Calculated properties

With DFT-PBE, we obtain for Ag₂Cu₂Al in R3m (+2.4% [0001] uniaxial strain) a theoretical band gap of 0.00 eV.
Calculations on Ba₂SnPbO₆ in P4/mmm (ordering with P4/mmm symmetry, 33% of pairs unlike) with TPSS (remark: doubtful: it includes the strain energy of another functional's geometry) yield an energy relative to the Fm-3m order of 6.638 meV/atom.
Calculations on GaF3 in R-3c with DFT (r2SCAN) yield a mean electron effective mass of 0.51 m_e.
Calculations on 4H-Ag (under biaxial strain of +2.4% in the (0001) plane) with DFT-PBEsol (remark: doubtful) yield an energy relative to the unstrained cell of 10.43 meV/atom.
Calculations on Pt₂NiCd in C2/m (under biaxial strain of +0.5% in the (010) plane) with LDA (VWN) yield a density of states within about 0.2 eV of the Fermi level of 0.956 states/eV per atom and a mean Fermi velocity of 3.428 10⁵ m/s.
With DFT (r2SCAN), we obtain for Na₂BiSbO₆ in R3 (under biaxial strain of +1% in the (0001) plane, other dimensions fixed) an energy relative to the unstrained cell of 2.118 meV/atom and a mean in-plane stress, positive in tension of 2.725 GPa.
Calculations on Al2PAs in R3m (-3.6% biaxial strain in the (11-20) plane, other dimensions held) with DFT-PBEsol (remark: without LO-TO splitting) yield a highest zone-center phonon frequency of 459 cm-1.
When ZrO2 (monoclinic, P21/c) is measured, the smallest direct gap is 5.3 eV (electron energy loss spectroscopy). Calculations on rutile-type ZrO₂ with DFT (r2SCAN) yield a theoretical smallest direct gap of 4.128 eV.